Simulation summary

indium bismuthide (InBi) (P4/nmm); DFT (r2SCAN); magnetic moment per atom 0.00 μ_B/atom
InSbTeZn (P3m1); DFT (r2SCAN); magnetic moment per atom 0.00 μ_B/atom
Bi$_{5}$In$_{2}$Ni$_{3}$ (P2/m); r²SCAN+rVV10; magnetic moment per atom 0.00 μ_B/atom
ClCoO$_{3}$Sr$_{2}$ (Cmme); r²SCAN+U+rVV10; magnetic moment per atom 0.00 μ_B/atom
BiK$_{15}$O$_{20}$P$_{4}$ (I$\bar{4}$); DFT (r2SCAN); magnetic moment per atom 0.00 μ_B/atom
C$_{3}$Cr$_{5}$Mg$_{2}$ (Pm); DFT (r2SCAN); magnetic moment per atom 0.01 μ_B/atom
BaBe5P4 (P-1); DFT (r2SCAN); magnetic moment per atom 0.00 μ_B/atom
HgSnAs2 (Pmma); DFT (r2SCAN); magnetic moment per atom 0.00 μ_B/atom
BaCo$_{3}$O$_{14}$P$_{4}$ (P2$_{1}$/c); r²SCAN+U; magnetic moment per atom 0.00 μ_B/atom
B$_{2}$Ru$_{3}$Ti (P3m1); DFT (r2SCAN); magnetic moment per atom 0.00 μ_B/atom
rhombohedral germanium selenide; optB86b-vdW; magnetic moment per atom 0.00 μ_B/atom
Mo3Te5 (R-3m); r²SCAN+rVV10 (remark: the magnetic order is undecided); magnetic moment per atom 0.03 μ_B/atom
Fe3Zn3As4 (Pmmn); r²SCAN+rVV10; magnetic moment per atom 0.00 μ_B/atom
P$_{2}$Ru$_{2}$S (P2$_{1}$); r²SCAN+rVV10 (remark: the magnetic order is undecided); magnetic moment per atom 0.00 μ_B/atom
Ba$_{5}$Hf$_{4}$KO$_{18}$RuTc (P2/m); DFT (r2SCAN); magnetic moment per atom 0.00 μ_B/atom
MoNi$_{2}$Si$_{2}$ (P2$_{1}$/m); DFT (r2SCAN); magnetic moment per atom 0.00 μ_B/atom
Cs$_{2}$HgTe (Fm$\bar{3}$m); r²SCAN+rVV10; magnetic moment per atom 0.00 μ_B/atom
Hf$_{2}$O$_{6}$Pd (Pca2$_{1}$); DFT (r2SCAN); magnetic moment per atom 0.00 μ_B/atom
D019 Fe$_{3}$Sn; DFT (r2SCAN); magnetic moment per atom 2.00 μ_B/atom; vs experimental value: saturation moment per atom 1.7 μB (single crystal, 2 K, SQUID magnetometry)
CsPO3 (Cmce); DFT (r2SCAN); magnetic moment per atom 0.00 μ_B/atom
Mn$_{4}$TiZr (P6$_{3}$mc); DFT-PBEsol (remark: the magnetic order is undecided); magnetic moment per atom 0.00 μ_B/atom
Bi$_{2}$In (C2/m); r²SCAN+rVV10; magnetic moment per atom 0.00 μ_B/atom
BaMgSe$_{6}$Sn$_{2}$ (P2$_{1}$2$_{1}$2$_{1}$); r²SCAN+rVV10; magnetic moment per atom 0.00 μ_B/atom
Ag$_{2}$Cl$_{7}$Sc (P$\bar{1}$); r²SCAN+rVV10; magnetic moment per atom 0.00 μ_B/atom